Simulation summary

r2SCAN+rVV10 gives NbO2Br (Cm) a V/N of 20.2 A^3/atom.
r2SCAN+rVV10 gives monoclinic Cl3 I2 Nb1 (#4) a ρ of 3.65 g/cm^3, an energy above the convex hull of competing phases of 57 meV/atom and an atomization energy per atom of 3.37 eV per atom.
HSE06 gives rhombohedral Li3 Pt4 Sb7 Sc6 (#146) a V/N of 21.8 A^3/atom.
As measured, Mn3 Pt1 (phase not stated) has an ordered moment of 3 μB (for Mn, 77 K, atomically ordered). r2SCAN predicts that tetragonal Mn3 Pt1 (#139) has a largest local moment of 3.90 μB, a volume magnetization μ0M of 0.00 T, an absolute value of the spin polarization at EF of 0.0 % and an energetic preference for ferromagnetism over the lowest-lying alternative ordering of -209.6 meV per magnetic atom.
r2SCAN+rVV10 predicts that triclinic As1 La2 N3 O4 (#2) has a V/N of 16.9 A^3/atom.
Experiment gives KAsF6 (R-3m) a volume of 14.11 Å³/atom (diffraction). r2SCAN+rVV10 predicts that rhombohedral potassium hexafluoroarsenate (#166) has a V/N of 13.5 A^3/atom.
Experimentally, B1 K1 Mg1 O3 (P213) has a volume of 13.30 Å³/atom (295 K, diffraction). r2SCAN predicts that cubic B1 K1 Mg1 O3 (#198) has a V/N of 13.2 A^3/atom.
PBEsol, harmonic gives KScCr2O8 (P-3) a lowest non-acoustic phonon frequency at Γ using the PBEsol functional (negative values denote imaginary modes) of 39 1/cm, a highest Γ-point phonon frequency without LO-TO splitting (PBEsol) of 1024 1/cm, a lowest phonon frequency at cell-doubling q-points (PBEsol, negative if imaginary) of -31 1/cm, a largest imaginary phonon frequency from PBEsol (shown as negative, 0 if none) of -31 1/cm and a PBEsol highest phonon frequency ω_max of 1036 1/cm.